CGeTi2 MAX phase in P63/mmc by r2SCAN => resistivity at 300 K of a square wire 8 nm wide in r2SCAN 27.7 μΩ cm
monoclinic nitrosyl fluoroborate ((NO)(BF4)) in Cm by optB86b-vdW => density 2.12 g/cm³, energy above competing phases -50 meV/atom; vs measured: (NO)(BF4) (orthorhombic, Pnma): density 2.185 g/cm³
hexagonal barium molybdate(VI) (BaMoO4) in P-6 by r2SCAN => net magnetic moment 0.00 μB/atom
tetragonal AgLi2Sn2 in I41/amd by r2SCAN, for the best-conducting or the mean polarisation => energy of the lowest plasmon for the best-conducting or the mean polarisation 12.09 eV
orthorhombic Al2In2O10Si3 in Fdd2 by DD-RSH-CAM with spin-orbit coupling => calculated band gap 5.78 eV
cubic MoZn7 in Fm-3m by PBEsol => mean linear thermal expansion at 300 K in the full quasi-harmonic approximation by PBEsol 16.9 10⁻⁶/K, share of the other modes' expansion at 300 K that stiffening modes cancel, by PBEsol 0.0 %, mismatch with 21 × 10⁻⁶/K of the mean linear thermal expansion at 300 K by PBEsol 5.6 10⁻⁶/K
tetragonal LaO2Sr in P4/nmm by r2SCAN => net magnetic moment 0.00 μB/atom
SnMoO3F2 in P1 by HSE06 => calculated least direct gap 3.41 eV
cubic H6Mg2Os in Fm-3m by r2SCAN => volume 8.2 Å³/atom
tetragonal Ag2As2Ba in I4/mmm by r2SCAN => formation energy -0.58 eV/atom
tetragonal HgSr2 in I4/mmm by r2SCAN => volume 39.1 Å³/atom
monoclinic mercury(I) tungstate (Hg2WO4) in C2/c by r2SCAN+rVV10 => density-of-states mass of the electrons 1.49 mₑ, electron mass in the lightest direction 0.30 mₑ, electron mass in the heaviest direction 2.94 mₑ, electrons' distance to the next band at their edge 0.41 eV, density-of-states mass of the holes 2.69 mₑ, hole mass in the lightest direction 0.75 mₑ
monoclinic AgInS4Sn2 in C2/m by r2SCAN+rVV10 (remark: without LO-TO splitting) => highest zone-center phonon frequency 289 cm-1
monoclinic AgKMgTe2 in P2/m by r2SCAN+rVV10 => volume 30.9 Å³/atom
monoclinic Ga4GeS4 in Cc by r2SCAN, static, by perturbation theory => powder-averaged static d 16.19 pm/V, largest static d for like polarisations 29.71 pm/V
hexagonal LiScSi in P-62m by r2SCAN => spin polarisation of the current, negative for the minority spin 0.0 %
cubic BeGeLi in F-43m by PBEsol => volume 13.6 Å³/atom
orthorhombic barium metasilicate (BaSiO3) in Cmc21 by r2SCAN => static dielectric constant 9.7; vs measured: BaSiO3 (P212121): static permittivity 11.1 (polycrystal, 92.4% dense, Hakki-Coleman resonator)
trigonal NS4SiTa2 in P-3m1 by r2SCAN+rVV10, from the optical spectrum => plasma energy of the free electrons 3.27 eV
tetragonal C2IrY in P4/nmm by r2SCAN => volume 13.1 Å³/atom
cubic zinc molybdenum oxide (ZnMoO4) in Fd-3m by r2SCAN => density 4.76 g/cm³, energy above competing phases 76 meV/atom, cohesive energy 4.98 eV/atom; vs measured: ZnMoO4 (P-1): density 4.34 g/cm³
tetragonal BaOP2Ti2 in P4/mmm by r2SCAN, from the optical spectrum => plasma energy of the free electrons 1.70 eV
Lu2SnI2 in P-3m1 by r2SCAN+rVV10 => volume 33.4 Å³/atom
tetragonal zirconium silicon telluride (ZrSiTe) in I4/mmm by r2SCAN+rVV10 => density 5.96 g/cm³, cohesive energy 5.28 eV/atom, states at Fermi level 0.112 per eV per atom; vs measured: ZrSiTe (tetragonal, P4/nmm): density 6.309 g/cm³ (X-ray density from lattice parameters)
CaAl2Se4 in I422 by r2SCAN => formation energy -1.38 eV/atom
orthorhombic Cl5Eu in Cmmm by LDA => depth of absorption at 30.4 nm by TDDFT 68.9 nm, depth of absorption at 58.4 nm by TDDFT 11.4 nm, reflectance at 30.4 nm by TDDFT 0.44 %, reflectance at 58.4 nm by TDDFT 8.0 %, depth of absorption at 30.4 nm over that at 58.4 nm 6.0
tetragonal Ge2LaRe6 in P4/mmm by r2SCAN => net magnetic moment 0.00 μB/atom
monoclinic sodium bismuth disulfide (NaBiS2) in C2/c by r2SCAN (remark: without LO-TO splitting) => highest zone-center phonon frequency 232 cm-1
monoclinic BO3Sb in P21/c by PBEsol => density 4.20 g/cm³
Tl5Se2I in I4/mcm by r2SCAN+rVV10 => net magnetic moment 0.00 μB/atom
monoclinic BeClN3 in P21/m by r2SCAN+rVV10 => energy above competing phases 298 meV/atom
MgNi2Ge2 in I4/mmm by PBE => density 6.08 g/cm³, energy above competing phases 103 meV/atom, cohesive energy 3.93 eV/atom, states at Fermi level 0.54 per eV per atom